DFT results

Within r²SCANh, Ni3TeO6 (R3) (on the r2SCAN+U structure) is found to have a calculated Eg (direct) of 3.04 eV. Measurements on Ni3TeO6 (R3) find an optical gap of 2.6 eV (roughly, the onset of strong interband transitions, at 4.2 and 300 K, from optical transmittance, on a single crystal).

Within r²SCANh, pyrochlore La2Hf2O7 (Fd-3m) is found to have a formation enthalpy of -3.88 eV atom⁻¹.

Within HSE06 hybrid DFT, corundum-type Mg4Ta2O9 (P-3c1) (remark: without LO-TO splitting) is found to have a maximum zone-center phonon frequency (no LO-TO splitting) of 830 cm-1. Experiment gives Mg4Ta2O9 (P-3c1) a highest zone-centre phonon of 823 cm⁻¹ (powder, 84 K, Raman scattering).

Within r2SCAN meta-GGA, K4Ge(P2S6)2 (C2/c) is found to have an atomic volume of 26.8 Å³/atom. As measured, it has a volume of 25.91 Å³/atom (293 K, diffraction).

Within B3LYP, orthorhombic Ni3(BO3)2 (trinickel diborate) (Pnnm) (remark: in its own antiferromagnetic order) is found to have a net magnetization of 0.00 μ_B/atom.

Within vdW-DF2, orthorhombic PbVO2(SeO3)F (Pbca) is found to have an atomic volume of 15.7 Å³/atom. Experimentally, PbVO2(SeO3)F (Pbca) has a volume of 14.46 Å³/atom (293 K, diffraction).

Within DD-RSH-CAM with spin-orbit coupling, orthorhombic lanthanum zirconium sulfide (La2ZrS5) (Pnma) (r2SCAN-optimized structure) is found to have a calculated bandgap of 1.94 eV.

Within vdW-DF-cx, type-II clathrate Na3Si17 is found to have a longitudinal sound velocity of 7.80 km s⁻¹, a transverse elastic wave velocity of 4.46 km s⁻¹ and a Debye characteristic temperature of 544 K. When it is measured, the Debye temperature is 575 K (type-II clathrate, calorimetric, heat capacity).

danburite (CaSi2B2O8) was studied in r²SCAN+D4, where its lattice constant a equals 8.000 Å, its unit-cell edge length b equals 7.717 Å and its c equals 8.749 Å. Experimentally, it has a = 8.037, b = 7.722, c = 8.757 Å (298 K, diffraction, on the paper's own axes).

C15 LuIr2 was studied in SCAN, where its formation enthalpy equals -0.95 eV atom⁻¹.

Within HSEsol, wurtzite InN (P63mc) is found to have a Debye characteristic temperature of 400 K. Experimentally, it has a Debye temperature of 660 K (calorimetric, fit over narrow temperature range, heat capacity Debye fit).

Tl3AsSe3 (R3m) was studied in optB88-vdW, where its formation enthalpy equals -0.32 eV atom⁻¹.

cubic Ho-Ir compound HoIr (Pm-3m) was studied in optB86b-vdW (remark: 4f moments left out), where its m_spin(Ir) equals 0.00 μ_B.

Within HSE06 with spin-orbit coupling, orthorhombic BaZnOS (barium zinc oxysulfide) (Cmcm) (r2SCAN-optimized structure) is found to have a calculated Eg (direct) of 3.69 eV.

Within r²SCAN0, pyrite-type MnTe2 (Pa-3) is found to have a calculated bandgap of 1.76 eV.

Within SCAN, rock-salt lithium iodide is found to have a bulk elastic modulus of 22 GPa. In the lab, it shows a bulk modulus of 16.8 GPa (piston volume).